First-principles data

We ran MACE-MPA-0 (machine-learned potential) on monoclinic Pt₄GeSi₃ in Pm (-1% axial strain in the [010] direction) and found that its mean atomic volume is 15.5 Å3/atom.
We ran SevenNet-0+D3(BJ) (machine-learned potential) on tetragonal Ti₃HfO₈ in P4̄m2 and found that its mean atomic volume is 12.2 Å3/atom.
When MgZnO2 in P4/mmm (+0.75% biaxial strain in the (001) plane) is calculated with rigid-ion Morse (force field), the mean atomic volume is 9.4 Å3/atom.
We ran PET-OMat-S (machine-learned potential) on rhombohedral Al₅In₂As₅Sb₂ in R3m (-1% isotropic strain within the (0001) plane) and found that its mean atomic volume is 26.6 Å3/atom.
When trigonal Ge₂PbC₃ in P3m1 (-2.25% axial strain in the [0001] direction) is calculated with MACE-MPA-0 (machine-learned potential) (remark: doubtful: it relaxed to a cell whose proportions differ from the given one's by over 8%), the mean atomic volume is 14.7 Å3/atom.
We ran MACE-MPA-0 (machine-learned potential) on trigonal Cu₃NiPt₂ in P3̄m1 (+2% isotropic strain within the (0001) plane) and found that its mean atomic volume is 13.7 Å3/atom.
When tetragonal Ti₂PbSrO₆ in P4mm is calculated with GGA-PBEsol, the mean atomic volume is 12.1 Å3/atom.
When rhombohedral CuCoSi₄ in R3̄m (8 GPa) is calculated with GGA-PBEsol, the mean atomic volume is 12.8 Å3/atom.
When rutile-type ZrO2 in P42/mnm is calculated with GGA-PBE, the mean atomic volume is 13.0 Å3/atom. As measured, ZrO2 (P21/c) has a volume of 11.74 Å³/atom (diffraction).
We ran GGA-PBE on KBa4Sb3O in I4/mcm and found that its mean atomic volume is 37.5 Å3/atom.
We ran GGA-PBEsol on trigonal GaBSb₂ in P3m1 and found that its mean atomic volume is 22.9 Å3/atom.
When rhombohedral AgCsF₂ in R3̄m is calculated with PBE+D3(BJ), the mean atomic volume is 20.4 Å3/atom.